First-principles data

[r2SCAN+rVV10] AlLiSi₂O₆ (C2/c, no. 15): lattice parameter a = 9.463 Å, unit-cell edge length b = 8.362 Å, c = 5.210 Å, unit-cell angle β = 110.32 deg; vs measured: a = 9.466, b = 8.394, c = 5.22 Å (295 K, synchrotron powder XRD, on the paper's own axes)